TiNiSb (space group F-43m) by r²SCAN → heat of formation -0.56 eV/atom
alpha-titanium by vdW-DF-cx → cell parameter a 2.903 angstrom, unit-cell parameter c 4.595 angstrom [experimental value: a = 2.95 Å (α, hexagonal)]
Mg2Pb (space group Fm-3m) by HSE06, corrected for spin-orbit coupling → calculated E_gap 0.00 eV
manganese phosphorus triselenide (MnPSe3) (space group R-3, No. 148) by MS2 → μ_spin(Mn) 4.34 μ_B [experimental value: ordered moment = 4.666 μB (layered rhombohedral, powder, for Mn, 15 K, neutron magnetic PDF)]
tetragonal cerium dicarbide (space group I4/mmm, No. 139) by optB88-vdW → volume per atom 15.1 Å3/atom [experimental value: volume = 16.21 Å³/atom (diffraction)]
full-Heusler Ni2HfSn by r²SCAN+D4 → heat of formation -0.48 eV/atom
Zn2PN3 (space group Cmc21), on the r2SCAN structure by B3LYP → calculated lowest direct bandgap 5.40 eV
indium arsenide (InAs) by B3LYP (remark: without LO-TO splitting) → maximum zone-center phonon frequency (no LO-TO splitting) 201 cm-1 [experimental value: highest zone-centre phonon = 215 cm⁻¹ (polycrystal, far-infrared reflectivity)]
antifluorite sodium selenide (space group Fm-3m, No. 225) by HSE06+D3 → calculated E_gap 3.24 eV
GaMo4S8 (space group F-43m) by GGA-PBE → volume per atom 18.2 Å3/atom [experimental value: volume = 17.77 Å³/atom (diffraction)]
spinel cadmium ferrite (space group Fd-3m, No. 227) by revTPSS → μ_spin(Fe) 3.74 μ_B
zircon-type ZrSiO4 by GGA-PBE → ε_∞ 4.17 [experimental value: electronic permittivity = 3.84 (zircon, above 10^12 Hz)]
magnetite (iron(II,III) oxide) (space group Fd-3m, No. 227) by B3LYP → magnetization M 0.57 μB per atom [experimental value: saturation moment per atom = 0.571 μB (cubic)]
spinel zinc gallate, on the r2SCAN structure by r²SCAN with independent particles and HSE06's gap → ε_∞ 3.53 [experimental value: electronic permittivity = 3.78 (single crystal, infrared ellipsometry)]
gray antimony (Sb) by HSEsol → cell parameter a 4.290 angstrom, unit-cell parameter c 11.256 angstrom [experimental value: a = 4.301, c = 11.222 Å (A7)]
Cu4O3 (space group I41/amd, No. 141) by RPBE → volume per atom 12.8 Å3/atom [experimental value: volume = 12.09 Å³/atom (diffraction)]
pyrite-type manganese ditelluride by MS2 → volume per atom 26.2 Å3/atom [experimental value: volume = 27.89 Å³/atom (diffraction)]
Hg3Se2Br2 (space group C2/m, No. 12), on the r2SCAN+rVV10 structure by G0W0 from PBE → calculated lowest direct bandgap 2.53 eV [experimental value: band gap = 2.22 eV (direct)]
molybdite (molybdenum trioxide) by BEEF-vdW → volume per atom 14.4 Å3/atom [experimental value: volume = 12.69 Å³/atom (diffraction)]
dicobalt boride (Co2B) (space group I4/mcm, No. 140) by optB88-vdW → magnetization M 0.66 μB per atom [experimental value: saturation moment per atom = 0.507 μB (Al2Cu type, bulk magnetic measurements)]
CdI2-type hafnium ditelluride by revTPSS → cell parameter a 3.893 angstrom, unit-cell parameter c 6.803 angstrom [experimental value: a = 3.95, c = 6.66 Å (hexagonal)]
lithium nitrate (LiNO3) (space group R-3c, No. 167) by r²SCAN+D4 → heat of formation -1.07 eV/atom [experimental value: formation enthalpy = -482.3 kJ/mol (trigonal, 298 K)]
CsAg5Te3 (space group P42/mnm, No. 136), on the r2SCAN+rVV10 structure by mBJ → calculated E_gap 0.43 eV
antifluorite sodium sulfide by optB86b-vdW → volume per atom 23.1 Å3/atom [experimental value: volume = 23.39 Å³/atom (diffraction)]